ordered W0.5Mo0.5 (space group Pmm2), -1.2% strain applied along the [010] axis | rev-vdW-DF2 | DOS near E_F (about ±0.2 eV) 0.543 states/eV per atom
MoCSi (space group I4mm), +1.6% biaxial strain in the (001) plane | DFT (PBEsol) | DOS near E_F (about ±0.2 eV) 0.415 states/eV per atom | Fermi velocity averaged over the Fermi surface 4.440 10⁵ m/s | strain energy 6.354 meV/atom | average in-plane stress (σ_xx + σ_yy)/2 (tensile > 0) 5.709 GPa
Cl1 La1 Lu1 P1 (space group R3m) | DFT (PBE) | DOS near E_F (about ±0.2 eV) 0.359 states/eV per atom | Fermi velocity averaged over the Fermi surface 5.265 10⁵ m/s
P2 Ru1 Zn1 (space group R3m), constrained to the CdRuP2 lattice | DFT (PBEsol) | DOS near E_F (about ±0.2 eV) 0.765 states/eV per atom | Fermi velocity averaged over the Fermi surface 3.603 10⁵ m/s
Hf2Zr2C3As (space group R-3m) | DFT (PBEsol) | DOS near E_F (about ±0.2 eV) 0.201 states/eV per atom
iridium(IV) sulfide (space group P63/mmc) | optB88-vdW | DOS near E_F (about ±0.2 eV) 0.798 states/eV per atom
Cu1 In1 (space group R-3m), at a pressure of 10 GPa | DFT (PBE) | DOS near E_F (about ±0.2 eV) 0.346 states/eV per atom | Fermi velocity averaged over the Fermi surface 12.03 10⁵ m/s
Ni1 Pt1 Si2 (space group Pmn21), under uniaxial strain of +2% in the [100] direction, other dimensions fixed | DFT (PBEsol) | DOS near E_F (about ±0.2 eV) 0.278 states/eV per atom | strain energy 4.029 meV/atom | σ (uniaxial, tension positive) 4.835 GPa
AuHg (space group P63/mmc) | revPBE | DOS near E_F (about ±0.2 eV) 0.238 states/eV per atom | Fermi velocity averaged over the Fermi surface 11.66 10⁵ m/s
VC (space group P-6m2), -2% biaxial strain in the (0001) plane | DFT-LDA | DOS near E_F (about ±0.2 eV) 1.060 states/eV per atom | Fermi velocity averaged over the Fermi surface 2.649 10⁵ m/s | maximum site-projected spin moment 0.001 μ_B | strain energy 13.49 meV/atom | average in-plane stress (σ_xx + σ_yy)/2 (tensile > 0) -12.97 GPa
Co1 Pd1 (space group R-3m), +1.5% isotropic strain within the (10-10) plane | DFT (PBEsol) | DOS near E_F (about ±0.2 eV) 1.124 states/eV per atom | Fermi velocity averaged over the Fermi surface 3.513 10⁵ m/s | spin polarisation in the vicinity of the Fermi level -73.75 % | maximum site-projected spin moment 1.998 μ_B | strain energy 6.364 meV/atom | average in-plane stress (σ_xx + σ_yy)/2 (tensile > 0) 5.099 GPa; vs observed: unstrained Co1 Pd1 (alloy, Fm-3m): ordered moment = 2 μB (for Co, neutron diffuse scattering)
Pt1 Se1 Te1 (space group P3m1), at a pressure of 1 GPa | PBE+D3(BJ) | DOS near E_F (about ±0.2 eV) 0.338 states/eV per atom | Fermi velocity averaged over the Fermi surface 5.273 10⁵ m/s